Simulation summary

Ag3 F7 Hf1 (R3m); revTPSS; volume 14.0 Å³/atom
S1 Se3 Sn3 Te2 (P3m1); r2SCAN+D3(BJ); volume 27.7 Å³/atom
Ga2 Mn1 O6 Pb2 (R-3m), pressurized to 5 GPa; r²SCAN; volume 13.4 Å³/atom
Co7 V3 (C2/m), (100) plane strained biaxially by -1%; PBEsol; volume 10.5 Å³/atom
Ta5 V3 (P4/mmm); r²SCAN; volume 16.4 Å³/atom
Cu1 Hf1 Pd1 (I4mm), (110) plane strained biaxially by -0.5%; r²SCAN; volume 15.8 Å³/atom
orthorhombic Ta3N5, -1.5% uniaxial strain parallel to [001]; PBEsol; volume 12.6 Å³/atom [lab value: unstrained Ta3N5 (Cmcm): volume 12.73 Å³/atom (diffraction)]
Au1 In1 Se2 (R-3m); vdW-DF2; volume 31.5 Å³/atom
Co3 Ni1 (I4/mmm); PBEsol; volume 10.5 Å³/atom
Pb3Cd2S3Te2 (R3m); PBEsol; volume 26.1 Å³/atom
Si6 Ta1 V2 (C222), (001) plane strained biaxially by -1.5%; vdW-DF3-opt2; volume 13.1 Å³/atom
hexagonal CsNiF3 (P63/mmc), spins ferromagnetic; r²SCAN; volume 17.5 Å³/atom [lab value: CsNiF3 (P63/mmc): volume 17.60 Å³/atom (diffraction)]
Zn2GaAl (C2/m), -1.2% biaxial strain in the (001) plane; PET-MAD-S 1.6 (machine-learned potential); volume 15.3 Å³/atom
RbHg2ScTe4 (I222); rev-vdW-DF2; volume 37.9 Å³/atom
C18H14N2S4 (P21/c), (100) plane strained biaxially by +1%; r2SCAN+D4; volume 11.2 Å³/atom [lab value: unstrained C18H14N2S4 (P21/c): volume 11.28 Å³/atom (295 K, diffraction)]
Ge1 Mg2 O4 (Cmc21); HSE06; volume 9.3 Å³/atom [lab value: Ge1 Mg2 O4 (Fd-3m): volume 10.01 Å³/atom (diffraction)]
Br1 I5 Ti2 (Amm2), (001) plane strained biaxially by +2%; LDA; volume 30.9 Å³/atom
FeSi5 (I4/mcm), -2% biaxial strain in the (001) plane; PBEsol; volume 12.5 Å³/atom
Fe6 Ge3 Si1 W2 (I4mm); r²SCAN; volume 11.7 Å³/atom
Pt1 Ru9 (P-6m2); GFN1-xTB (tight binding); volume 14.6 Å³/atom
C4 Nb2 Ta1 W1 (R3m); r²SCAN; volume 11.0 Å³/atom
Pt1 S6 Ta1 W1 (Cm); rev-vdW-DF2; volume 19.0 Å³/atom
Pd1 Si1 Ti1 (P-62m); HSE06; volume 14.6 Å³/atom
Al4 Co5 Cu1 (P4/mmm), pressurized to 2.5 GPa; PBEsol; volume 11.0 Å³/atom
body-centered cubic Pb, +1% uniaxial strain parallel to [001]; MEAM (force field); volume 27.7 Å³/atom [lab value: unstrained Pb (Fm-3m): volume 30.33 Å³/atom (diffraction)]
Al1 Ga1 N2 (C2/m); PET-MAD-S 1.6 (machine-learned potential); volume 8.8 Å³/atom
Ca1 Ir1 Pb2 (Cmcm), (001) plane strained biaxially by +1%; r²SCAN; volume 24.4 Å³/atom
Ca2 Cl2 Te1 (P-3m1); rev-vdW-DF2; volume 27.7 Å³/atom
Bi2 Ca1 O6 Sn1 (P-6m2); SevenNet-l3i5 (machine-learned potential); volume 16.2 Å³/atom
As1 Ba1 Li2 P1 (I4mm); PET-MAD-S 1.6 (machine-learned potential); volume 20.9 Å³/atom
Co1 Mo1 Nb1 (Cm), pressurized to 5 GPa; r²SCAN; volume 14.3 Å³/atom
TiV3C2N2 (P-6m2); PBEsol; volume 9.1 Å³/atom